Calculated properties

[PBEsol+D3] ZnPS₃ in C2/m: hole mass (harmonic mean over directions) = 0.630 m_e
[LDA] AgPtCu in P3m1, Au substituting for Pt, 25% Au: density of states within about 0.4 eV of the Fermi level = 0.400 states/eV per atom
[PBE+D3(BJ)] In₂Al₃GaSe₄S₂, nanosheet: computed band gap = 1.98 eV
[PBEsol] ordered W₀.₅Mo₀.₅GeSi in P4mm: density of states within about 0.4 eV of the Fermi level = 0.191 states/eV per atom
[PBE] ordered In₀.₆₂₅Ga₀.₁₂₅Al₀.₂₅P in Fmm2: hole mass (harmonic mean over directions) = 0.199 m_e, energy of mixing from In3AlP4 and Ga3AlP4 in the I-42m structure = 9.637 meV/atom
[SevenNet-0 (machine-learned potential)] D022 VNi₃: volume = 11.2 Å³/atom; vs experimental value: volume = 11.31 Å³/atom (diffraction)
[SevenNet-l3i5+D3(BJ) (machine-learned potential)] BiSbSe2Te in R-3m, sheet, 1 layer: cleavage energy = 0.41 J/m2
[AM05] tetragonal WSi2 in I4/mmm, under -0.5% of biaxial strain in the (001) plane: density of states within about 0.4 eV of the Fermi level = 0.129 states/eV per atom
[PBEsol] Cr2CoNiSb2 in R3m, neutral Co-on-Cr antisite (next to 1 Co and 3 Ni), 24-atom cell: density of states within about 0.4 eV of the Fermi level = 0.959 states/eV per atom, spin polarisation near the Fermi level = 51.94 %, net spin moment of the cell = 21.51 μB, largest spin moment on one atom = 2.926 μB
[SCAN] body-centered cubic W, (110) slab, 6.7 Å film: density of states within about 0.2 eV of the Fermi level = 0.818 states/eV per atom
[PBE] ordered Ge₁.₅Si₁.₅N₄ in P-6, C replacing N (next to 3 Si), 12.5% C: lattice constant a = 8.038 Å, lattice constant c = 2.992 Å, mean distance from the doped site to its 3 nearest neighbours = 1.855 Å, change in volume per atom = 2.897 %
[PBE] TiVSi₂ in Cmmm, (010) slab, 6.3 Å film: density of states within about 0.2 eV of the Fermi level = 0.951 states/eV per atom
[PBEsol] InGaAl2S6 in R3: formation energy = -0.83 eV/atom
[r²SCAN] alpha-Pt₂Si (remark: doubtful: it includes the strain energy of another functional's geometry): formation energy = -0.74 eV/atom; vs experimental value: formation enthalpy = -190 kJ/mol, or -0.64 eV/atom (298.15 K, calorimetry)
[PET-OMAD-S (machine-learned potential)] ordered Ga₀.₇₅Al₀.₂₅As in R3m, (11-20) slab, 6.0 Å film: surface energy = 0.70 J/m2
[PBE+D3(BJ)] Sn₂PbSi₂Ge₅ in C2 (remark: doubtful: it includes the strain energy of another functional's geometry): formation energy = 0.10 eV/atom
[PET-OMat-S (machine-learned potential)] RuNi₂Si₆ in I4/mmm (remark: without LO-TO splitting): highest zone-center phonon frequency = 366 cm-1
[r²SCAN] zinc blende ZnO: lattice constant a = 4.564 Å; vs experimental value: a = 4.47 Å (zinc-blende)
[MACE-MPA-0 (machine-learned potential)] LaO in Fm-3m: formation energy = -3.01 eV/atom
[LDA] hexagonal WN in P-6m2, (11-20) slab, 5.7 Å film: mean distance to the nearest neighbour = 2.070 Å, distance between the film's outermost nuclei = 4.055 Å, shortest distance between two atoms = 2.048 Å
[r²SCAN] ordered RhSi₀.₅Ge₀.₅ in Pmc2₁, (010) slab, 12.9 Å film: work function = 4.54 eV
[PBE] WVS₄ in P-6m2 (remark: doubtful: it includes the strain energy of another functional's geometry): formation energy = -0.89 eV/atom
[HSE06@PBE] α-PbF₂, (001) slab, 15.3 Å film: ionization energy = 7.30 eV
[r²SCAN] ordered Hf₀.₅Ti₀.₅SnO₄ in Imm2: density = 6.933 g/cm³, mean distance to the nearest neighbour = 2.007 Å, lattice constant a = 6.685 Å, lattice constant b = 6.711 Å, lattice constant c = 6.318 Å, mean distance from Ti to its 6 nearest neighbours = 1.987 Å
[PBEsol] ordered AlIn₀.₅Ga₀.₅O₃ in R3 (remark: doubtful: it includes the strain energy of another functional's geometry): formation energy = -2.39 eV/atom
[HSE06@PBE] ordered PbS₀.₅Se₀.₅ in P4/nmm, (100) slab, 4.2 Å film: computed band gap = 2.24 eV; vs experimental value: bulk PbS0.5Se0.5 (alloy, Fm-3m): band gap = 0.33 eV (300 K)
[PW91] CrNbSe₂S₂, nanosheet: net magnetic moment = 0.41 μB/atom
[PBEsol] Ni₃Si in Pm-3m, (111) slab, 4.0 Å film: work function = 5.04 eV
[LDA] HfZrSn2S4Se4 in P3m1, neutral O interstitial, 36-atom cell: computed widest gap near the Fermi level = 0.480 eV, computed gap between filled and empty levels = 0.480 eV
[r²SCAN] Cd3SSe2 in Cm: lattice constant a = 15.79 Å, lattice constant b = 4.281 Å, lattice constant c = 10.18 Å
[LDA] AuCu, film, in (110) orientation,, about 10 Å thick (remark: doubtful): density of states within about 0.2 eV of the Fermi level = 0.369 states/eV per atom
[SevenNet-0 (machine-learned potential)] GeSc2Te4 in I-4m2, In substituting for Ge, 1 in 5: substitution energy = -0.46 eV